Simulation summary

Formula, Space group, System, Functional, Result, lab value
AcZn2PAs2N2, Fmm2, -, r2SCAN, formation energy -0.5 eV/atom, -
monoclinic NaLi2N9, "C2/m, #12", -, r2SCAN, mean electronic relative permittivity 2.582; long-wavelength refractive index (mean over directions) 1.607, -
trigonal AgSnGaF6, "P312, #149", -, LDA, theoretical band gap 2.5 eV, -
monoclinic Rb3BAs2, "C2/c, #15", shear strain of +1.8% between the [001] and [010] directions, PBEsol, lowest optical phonon at the zone centre (negative if imaginary) 43.24 cm⁻¹; mean electronic relative permittivity 4.780; long-wavelength refractive index (mean over directions) 2.186, -
rhombohedral Li2AgBiBr6, "R3, #146", -, PBEsol, mean electron effective mass 0.60 m_e, -
orthorhombic NbV3Ni8, "Immm, #71", -, rVV10, density of states within about 0.4 eV of the Fermi level 0.782 states/eV per atom, -
hexagonal LaCuSb, "P63/mmc, #194", -, PBEsol, bulk modulus 82 GPa, -
KAlSeTe, I212121, "+3.6% uniaxial strain along [010], other dimensions held", HSE06, theoretical band gap 3.2 eV, -
wurtzite indium monophosphide, -, +1.5% strain applied along the [1-100] axis, r²SCAN0, theoretical band gap 2.4 eV, "InP (P63mc): band gap 1.42 eV (nanostructure, 300 K, photoluminescence)"
NiAs-type PtSn, -, "biaxial ε_∥ = +1.6%, (11-20) plane", LDA, volume 20 Å³/atom, unstrained PtSn (P63/mmc): volume 19.81 Å³/atom (diffraction)
rhombohedral ordered PbSe0.8Te0.2, "R-3m, #166", -, r2SCAN, volume 30 Å³/atom, -
monoclinic BaZrAsPO8, "Cm, #8", "biaxial ε_∥ = -1.6%, (001) plane", r2SCAN, lowest optical phonon at the zone centre (negative if imaginary) -36.71 cm⁻¹; mean electronic relative permittivity 3.018; long-wavelength refractive index (mean over directions) 1.737, -
trigonal Ge7C9, "P3m1, #156", -, PET-OMat-S (machine-learned potential), volume 12 Å³/atom, -
orthorhombic Rb2Na2MgZn3As4, "Fmm2, #42", -, PET-OMat-S+D3(BJ) (machine-learned potential), lowest optical phonon at the zone centre (negative if imaginary) 68.52 cm⁻¹, -
AlB2-type hafnium diboride, -, -, PBEsol, volume 10 Å³/atom, volume 9.90 Å³/atom (diffraction)
tetragonal ZrAl, "P4/mmm, #123", -, BEEF-vdW, volume 19 Å³/atom, -